When an Al antisite on the Si site in monoclinic Al4SiO8 [C2/m, no. 12] (under the most favorable growth conditions for the defect) is calculated with r2SCAN with HSE06 band edges (remark: further charges may be stable), the energy of formation for net charge +1 with the electron chemical potential at the VBM is 1.63 eV and the energy of formation for net charge 0 with the electron chemical potential at the VBM is 0.64 eV.

When tetragonal Ti2CoIr2PdAl2 [P-4m2, no. 115] is calculated with r2SCAN with spin–orbit coupling, the orbital magnetic moment of cobalt with spins along c is 0.029 μB and the orbital magnetic moment of cobalt with spins along the a axis is 0.031 μB.

When a CdSe(111)A (F-43m)/Al4C3(0001) (R-3m) stack is calculated with r2SCAN+rVV10 with HSE06 band edges, the valence-band edge of the film above that of the substrate is -0.25 eV and the conduction-band edge of the film above that of the substrate is -1.00 eV.

When Ni2AuAl [Pmmn] is calculated with r2SCAN, the Au quadrupolar coupling constant C_Q (absolute value) is 74.8 MHz and the highest nuclear quadrupole resonance frequency of gold is 39.0 MHz.

When monoclinic V3WSe8 [Cm, no. 8] is calculated with r2SCAN+rVV10, the root-mean-square displacement of V along one axis at 298 K is 0.081 Å, the root-mean-square displacement of W along one axis at 298 K is 0.076 Å and the root-mean-square displacement of Se along one axis at 298 K is 0.084 Å.

We ran r2SCAN on MnIr6Ga5 [Immm] and found that its manganese electric field gradient (EFG) asymmetry parameter is 0.29.

When the Se self-interstitial in bytízite (Cu3SbSe3) is calculated with r2SCAN with HSE06 band edges, the zero-phonon line for hole capture in charge state -1 is 0.92 eV.

We ran r2SCAN on the 193Ir Mössbauer spectrum of La2Rh3IrSi4 [P-4m2] and found that its iridium quadrupole splitting Δ is 1.10 mm/s, its V_zz(Ir) is 7.13 ×10²¹ V/m² and its iridium electric field gradient (EFG) asymmetry parameter is 0.00.

We ran r2SCAN on iridium-193 Mössbauer spectra of monoclinic SrBi2IrO6 [P21/c, no. 14] and found that its iridium quadrupole splitting Δ is -3.38 mm/s, its V_zz(Ir) is -21.8 ×10²¹ V/m² and its iridium electric field gradient (EFG) asymmetry parameter is 0.20.

We ran r2SCAN with spin–orbit coupling on cubic CoIrCuSi [F-43m, no. 216] and found that its Co orbital magnetic moment (spin quantization axis along [1 −1 1]) is 0.024 μB, its Ir orbital magnetic moment (spin quantization axis along [1 −1 1]) is -0.024 μB, its Si orbital magnetic moment (spin quantization axis along [1 −1 1]) is -0.006 μB, its Co orbital magnetic moment (spin quantization axis along [110]) is 0.018 μB and its Ir orbital magnetic moment (spin quantization axis along [110]) is 0.019 μB.

We ran HSE06 on triclinic MgVO3 [P-1, no. 2] and found that its highest V on-site moment magnitude within atom-centered spheres is 0.75 μB.

We ran r2SCAN on cubic CaY3Fe [Pm-3m, no. 221] and found that its Curie temp. is 244 K, its T_ord (mean field) is 313 K, its Weiss temperature is 313 K and its bandwidth of the spin-wave dispersion is 171 meV.

We ran r2SCAN on osmium-189 Mössbauer spectra of tetragonal Ti2NiOsSb2 [I-42d, no. 122] and found that its Os isomer shift relative to a ¹⁸⁹Ir source is -0.33 mm/s, its e²qQ for Os is 1.08 mm/s, its V_zz(Os) is 1.52 ×10²¹ V/m² and its osmium electric field gradient (EFG) asymmetry parameter is 0.00.

When body-centered cubic Li is calculated with revPBE, the v_L is 5.91 km s⁻¹, the shear wave velocity is 2.88 km s⁻¹ and the Debye temperature (Θ_D) is 312 K. When Li (Im-3m) is measured, the longitudinal speed of sound is 5.868 km/s (cubic, 0 K), the transverse speed of sound is 2.29 km/s (polycrystal, 295 K, ultrasonic pulse-echo) and the Debye temperature is 335 K (referred to 0 K).

When orthorhombic SrYAl3O7 [Cmm2, no. 35] is calculated with r2SCAN, the index of refraction for a-polarized light is 1.766, the refractive index for polarisation parallel to the b-axis is 1.738 and the index of refraction for c-polarized light is 1.747.

We ran DD-RSH-CAM on Cu on Zn's site in stannite CuZn2InS4 [I-42m] and found that its charge-state transition level (0/+) referenced to the VBM is 0.57 eV, its donor ionization energy (0/+) is 2.13 eV, its acceptor ionization energy (-/0) is 1.61 eV and its charge-state transition level (-/0) under the CBM is 1.10 eV.

When a N antisite on the C site in rhombohedral Al6C3N2 [R-3m, no. 166] (growth environment most conducive to this defect, lattice site 6c (0, 0, 0.13)) is calculated with r2SCAN with HSE06 band edges (remark: further charges may be stable; Its formation energy is below zero at every Fermi level, so either the crystal takes up this defect in bulk, or a competing phase that would limit it isn't listed), the energy of formation for net charge +1 with the electron chemical potential at the VBM is -1.08 eV.

We ran r2SCAN with spin–orbit coupling on RhPt3Cu2 [P4/mmm] and found that its orbital magnetic moment of rhodium with spins along c is 0.050 μB, its orbital magnetic moment of copper with spins along c is -0.007 μB, its Rh orbital magnetic moment (spin quantization axis along [110]) is 0.020 μB and its Cu orbital magnetic moment (spin quantization axis along [110]) is -0.008 μB.

We ran r2SCAN+rVV10 on hexagonal PtTe2 [P63mc, no. 186] and found that its V_zz(Pt) is 8.79 ×10²¹ V/m² and its platinum electric field gradient (EFG) asymmetry parameter is 0.00.

When iridium-193 Mössbauer spectra of triclinic La8IrAu2C [P-1, no. 2] is calculated with r2SCAN, the iridium quadrupole splitting Δ is -7.27 mm/s, the V_zz(Ir) is -45.9 ×10²¹ V/m² and the iridium electric field gradient (EFG) asymmetry parameter is 0.41.

We ran r2SCAN on hexagonal CoCN2 [P63/mmc, no. 194] (at a temperature of 300 K) and found that its wavenumber below which modes carry 50% of the heat in a polycrystal with 100 nm grains is 116 cm^-1 and its wavenumber below which modes carry 90% of the heat in a polycrystal with 100 nm grains is 256 cm^-1.

We ran r2SCAN on triclinic AgSO4 [P-1, no. 2] (at a temperature of 300 K) and found that its median phonon lifetime (heat-carrying modes) is 6.2 ps.

We ran r2SCAN on gold-197 Mössbauer spectra of orthorhombic Ca4AuN2 [Cmcm, no. 63] and found that its gold quadrupole splitting Δ is 2.32 mm/s, its V_zz(Au) is 19.9 ×10²¹ V/m² and its gold electric field gradient (EFG) asymmetry parameter is 0.79.

We ran r2SCAN on Ba3Au2 [R-3] and found that its bulk modulus of elasticity is 23.3 GPa.